{"compound": "Cu₂GeSe₂Te", "space_group": "#44", "system": "(100) face, 8.1 Å slab", "method": "HSE", "computed direct gap Eg,dir [eV]": 0.625}
{"compound": "Ca₂BiSb", "space_group": "#160", "system": "(112̄0) face, 4.9 Å slab", "method": "HSE", "computed direct gap Eg,dir [eV]": 0.770}
{"compound": "RbSrCl₂Br", "space_group": "#127", "system": "(100) face, 11.4 Å slab", "method": "GGA-PBEsol", "computed direct gap Eg,dir [eV]": 4.349}
{"compound": "AgBi2O3F", "space_group": "P21/m", "system": "(010) surface, 5.3 Å film", "method": "HSE", "computed direct gap Eg,dir [eV]": 3.194}
{"compound": "NaAg₂Cl₃", "space_group": "#139", "system": "(100) face, 3.9 Å slab", "method": "HSE", "computed direct gap Eg,dir [eV]": 3.711}
{"compound": "Cu2O", "space_group": "Cmcm", "system": "(100) surface, 7.4 Å film", "method": "HSE12s", "computed direct gap Eg,dir [eV]": 2.581, "lab value": "bulk Cu2O (cuprite, Pn-3m): band gap = 2.1 eV"}
{"compound": "Cu₂CdSiS₄", "space_group": "#121", "system": "(100) face, 13.5 Å slab", "method": "WC", "computed direct gap Eg,dir [eV]": 1.041, "lab value": "bulk Cu2CdSiS4 (orthorhombic, Pmn21): band gap = 2.45 eV"}
{"compound": "Ca₃SeC₃", "space_group": "#187", "system": "(112̄0) face, 6.1 Å slab", "method": "HSE", "computed direct gap Eg,dir [eV]": 0.879}
{"compound": "Cd3S2Te", "space_group": "Imm2", "system": "(100) surface, 4.3 Å film", "method": "HSE", "computed direct gap Eg,dir [eV]": 2.986}
{"compound": "CaZnO₂", "space_group": "#62", "method": "r²SCAN", "computed direct gap Eg,dir [eV]": 2.724}
{"compound": "Cs2PbF2Cl2", "space_group": "I4/mmm", "system": "(100) surface, 12.2 Å film", "method": "DFT-LDA", "computed direct gap Eg,dir [eV]": 3.297}
{"compound": "AgBr₃", "space_group": "#166", "method": "HSE", "computed direct gap Eg,dir [eV]": 1.559}
{"compound": "CaLaAgTe3", "space_group": "P21/m", "system": "(010) surface, 4.3 Å film", "method": "HSE", "computed direct gap Eg,dir [eV]": 2.553}
{"compound": "Ca2Pb", "space_group": "Pnma", "system": "(100) surface, 18.4 Å film", "method": "HSEsol", "computed direct gap Eg,dir [eV]": 0.718, "lab value": "bulk Ca2Pb (Pnma): band gap = 0.46 eV (temperature dependence of resistivity)"}
{"compound": "cesium copper tribromide (CsCuBr₃)", "space_group": "#139", "system": "(100) face, 14.6 Å slab", "method": "r²SCAN", "computed direct gap Eg,dir [eV]": 0.423}
{"compound": "bismuth diselenide (BiSe₂)", "space_group": "#12", "system": "sheet, 2 layers thick", "method": "HSE06+D3", "computed direct gap Eg,dir [eV]": 1.951}